CsGeBiI6 (space group P-31c) / PBEsol / mean atomic volume: 49 A^3/atom
trigonal RbNaMoF₆ (space group P312) / vdW-DF2 / mean atomic volume: 19 A^3/atom
cubic HfSiO₄ (space group F4̄3m), uniaxial strain ε = +1.2% along [110] / SCAN+rVV10 / mean atomic volume: 23 A^3/atom; vs expt.: unstrained HfSiO4 (I41/amd): volume = 10.73 Å³/atom (diffraction)
CsK2TlCl4 (space group P2/m), +1.5% biaxial strain in the (010) plane / PBEsol / mean atomic volume: 34 A^3/atom
alpha-Zn₃P₂ (space group P4₂/nmc) / PET-OMat-S+D3(BJ) (machine-learned potential) / mean atomic volume: 18 A^3/atom; vs expt.: volume = 18.59 Å³/atom (diffraction)
cubic Pd₇Ni (space group Fm3̄m), AFM stacking of FM (001) layers / PBEsol / mean atomic volume: 14 A^3/atom
tetragonal ZrTiIr₄Cu₂ (space group P4/mmm), at 4 GPa / SevenNet-l3i5 (machine-learned potential) (remark: doubtful: it relaxed to a cell whose proportions differ from the given one's by over 8%) / mean atomic volume: 15 A^3/atom
orthorhombic LaY₂RhPd₂In₃ (space group Amm2) / r2SCAN / mean atomic volume: 22 A^3/atom
Co2PtPd (space group Pmmm) / PBEsol / mean atomic volume: 13 A^3/atom
Mg2Ge2P3As (space group Pm), -3% uniaxial strain along [001] / SevenNet-0 (machine-learned potential) / mean atomic volume: 23 A^3/atom
orthorhombic WTiO₄ (space group Pnna) / PBEsol / mean atomic volume: 10 A^3/atom
tetragonal Sc₂Co₉Ga (space group P4/mmm) / r2SCAN / mean atomic volume: 12 A^3/atom
triclinic AlPO₂Se₂ (space group P1) / MS-PBEl / mean atomic volume: 22 A^3/atom
SnGe3 (space group I-42d) / r2SCAN / mean atomic volume: 26 A^3/atom
trigonal BaTiS₃ (space group P3m1) / SevenNet-l3i5 (machine-learned potential) / mean atomic volume: 24 A^3/atom; vs expt.: BaTiS3 (P63/mmc): volume = 22.92 Å³/atom (diffraction)
tetragonal TiMnPd₆ (space group P4/mmm) / r2SCAN / mean atomic volume: 15 A^3/atom
orthorhombic TaMoRuCo₄Rh (space group Amm2), uniaxial strain ε = -1.5% along [100] / PBEsol / mean atomic volume: 12 A^3/atom
Sn5SSe3Te (space group I4mm), -1% uniaxial strain along [001] / HSE06 / mean atomic volume: 28 A^3/atom
Ru2Co3PtAl6 (space group P4/mmm) / PBEsol / mean atomic volume: 12 A^3/atom
tetragonal NbW₇ (space group P4/mmm), uniaxial strain ε = +1.2% along [110] / SevenNet-0 (machine-learned potential) / mean atomic volume: 16 A^3/atom
trigonal Li₂SnF₆ (space group P321), +2% isotropic strain within the (101̄0) plane / r2SCAN / mean atomic volume: 12 A^3/atom
rhombohedral Y₈Te₃ (space group R3̄m), at 4 GPa / r2SCAN / mean atomic volume: 30 A^3/atom
c-In₂O₃ / PBEsol / mean atomic volume: 13 A^3/atom; vs expt.: volume = 12.94 Å³/atom (diffraction)
tetragonal La₄SnSe₃ (space group I4/mmm), uniaxial strain ε = -2.25% along [110] / PET-OMat-S (machine-learned potential) / mean atomic volume: 30 A^3/atom